Calculated properties

cubic AuScSr2O6 (No. 225), lattice fixed to that of Ba2ScAuO6 | DFT (PBEsol) | calculated E_gap: 1.5 eV
tetragonal Al4CuMo (No. 139) | DFT (PBEsol) (remark: without LO-TO splitting) | highest optical phonon frequency at Γ: 414 cm-1
cubic barium aluminum tantalate (Ba2AlTaO6) (No. 225) | DFT (PBEsol) | heat of formation: -3.1 eV per atom
SrFe2PAs (I4mm) | TPSS | N(E) within ~0.4 eV of EF: 0.669 states/eV per atom
orthorhombic V2NbZrN4 (No. 25) | SCAN | N(E) within ~0.2 eV of EF: 0.467 states/eV per atom
tetragonal Co2LuGe2 (No. 139), +3% uniaxial deformation along [001] | DFT-LDA | average volume per atom: 15 Å³/atom
tetragonal TaCa2O4 (No. 139), at 2 gigapascals | DFT (PBEsol) | lowest zone-center optical phonon frequency (negative if imaginary): -50.28 cm-1
trigonal Sc3N2 (No. 164), (0001) plane strained biaxially by +1.5%, remaining dimensions unchanged | v2-sregTM | calculated E_gap: 0.0 eV
monoclinic Zn3PbSe2Te2 (No. 8) | GLLB-SC | mh* (harmonic average over directions): 0.543 m0
tetragonal SnMg2SiN4 (No. 121), at 8 gigapascals | DD-RSH-CAM | calculated E_gap: 3.7 eV
Zn2SSe (I-42d), -1% biaxial strain in the (110) plane | MACE-MPA-0 (machine-learned potential) | lowest zone-center optical phonon frequency (negative if imaginary): 73.61 cm-1
A15 PtV3, +1.5% uniaxial deformation along [110] | CHGNet 0.3.0 (machine-learned potential) | lowest zone-center optical phonon frequency (negative if imaginary): -46.26 cm-1
Ba4As9P3 (P1) | PET-MAD-S 1.6 (machine-learned potential) | average volume per atom: 28 Å³/atom
GeO2 (Pbca) | DFT (PBEsol) | lowest zone-center optical phonon frequency (negative if imaginary): 122.9 cm-1 | relative permittivity εr (electronic contribution, averaged over directions): 4.380 | zero-frequency electronic refractive index (directional average): 2.093 [lab value: GeO2 (P42/mnm): electronic permittivity = 4.1 (in the basal plane); GeO2 (quartz, P3121): refractive index = 1.735]
tetragonal RhMnTiHf (No. 99) | r2SCAN meta-GGA | N(E) within ~0.2 eV of EF: 0.226 states/eV per atom | mean Fermi speed: 3.951 10⁵ m/s
orthorhombic AlNi2Pt2Co4Si3 (No. 42) | DFT (PBEsol) | compression modulus: 193 GPa